Calculated properties

1. Hf3CN2 (P-3m1), (10-10) surface, 11.0 Å film: DFT (LDA) mean distance to the closest neighbouring atom 2.144 Å, slab thickness d between the centres of the outermost atoms 9.781 Å, shortest interatomic distance 1.995 Å
2. Al7BSb4As4 (Pm, #6): DFT (r2SCAN) formation energy -0.22 eV per atom
3. Ag, film, in (0001) orientation,, about 7 Å thick: DFT-PBEsol lattice constant a 2.852 Å, mean distance to the closest neighbouring atom 2.852 Å, z_max − z_min of the atomic positions 4.671 Å
4. Ru2PtNi(0 1 0) (Cm, #8), 6.6 Å film: DFT-PBE calculated bandgap energy 0.00 eV
5. InGaAs2 (Cm, #8): PET-OMAD-S (machine-learned potential) volume 25.4 Å3/atom
6. strontianite (SrCO3) (Pnma, #62), (0 1 0) face, 10.3 Å film: hybrid DFT (HSE06) calculated direct gap E_g,dir 5.203 eV
7. Hf3Ti3Mo2N4 (C2, #5): PET-OMAD-S (machine-learned potential) Voigt–Reuss–Hill shear modulus 84.07 GPa, VRH Young's modulus 219.2 GPa, Γ-point frequency of the computational cell's topmost phonon branch 650.9 1/cm, excess enthalpy over a mechanical mixture of Imm2 Ti3MoN2 and Imm2 Hf3MoN2 17.27 meV per atom, Hill-averaged Poisson ratio 0.304, longitudinal sound velocity v_l (polycrystalline) 5.556 km/s
8. Al3PN2 (Cmc21, #36): DFT-PBE Voigt–Reuss–Hill shear modulus 79.59 GPa, VRH Young's modulus 201.8 GPa
9. SnSiO4(1 0 0) (P-421m, #113), 8.9 Å film: HSE06@PBE calculated direct gap E_g,dir 3.722 eV
10. In2AlGaO6 (R3): MACE-MPA-0+D3(BJ) (machine-learned potential) formation energy -2.11 eV per atom
11. Pb2Ge2SeS2Te3 (Cm, #8): DFT (LDA) volume 26.0 Å3/atom
12. LaTe3 (Cmcm, #63), ultrathin sheet, 2 layers: PBE+D3(BJ) calculated bandgap energy 0.00 eV [experimental value: bulk LaTe3 (Cmcm): band gap = 0 eV (a metal, no gap)]
13. polar orthorhombic HfO2(1 0 0) (Pca21, #29), 7.9 Å film: HSE03 (remark: doubtful: the cells may differ in a second way, such as a distortion that only some of them made, so their differences needn't come from the stated change) calculated direct gap E_g,dir 5.288 eV [experimental value: bulk HfO2 (phase not stated): smallest direct gap = 5.9 eV]
14. MoNiP (P-62m), neutral P-on-Mo antisite, 27-atom cell: revPBE density of states N(E) averaged over approximately E_F ± 0.4 eV 0.572 states/eV per atom
15. CsHSO4 (P21/c, #14), K substituting for Cs, 1 in 4: HSE06@PBE calculated width of the largest electronic gap close to E_F 7.511 eV, calculated highest occupied to lowest unoccupied eigenvalue gap 7.511 eV
16. Zn2STe (R3m), (11-20) surface, 4.0 Å film: DFT-PBE EA 2.72 eV
17. Sr2HfRuO6 (C2/m, #12): DFT-PBE lattice constant a 9.871 Å, unit cell dimension b 5.700 Å, unit cell dimension c 5.740 Å
18. Pt3SSe5, P substituting for S in a sheet, 1 in 4: DFT (LDA) net spin magnetization integrated over the cell 1 μ_B, maximum local spin moment 0.407 μ_B
19. NbPSe(1 0 0) (Immm, #71), 3.4 Å film: DFT-PBEsol calculated bandgap energy 0.00 eV
20. Mg2Zn3S3Se2 (R3m, #160): DFT-PBEsol (remark: without LO-TO splitting) highest Γ-point phonon frequency 361 1/cm
21. γ-InSe: PBEsol+D3(BJ) calculated bandgap energy 0.22 eV [experimental value: band gap = 1.32 eV (rhombohedral, indirect)]
22. B3 MgSe, Au substituting for Mg, 1 in 27: PET-OMat-S (machine-learned potential) substitution energy 3.01 eV
23. SrAg2Hg (Cmcm, #63): RPBE density of states N(E) averaged over approximately E_F ± 0.2 eV 0.409 states/eV per atom
24. AuBiTe4 (P2/m, #10), neutral Au vacancy, 24-atom cell, from the pure elements: SevenNet-0 (machine-learned potential) E_f 0.47 eV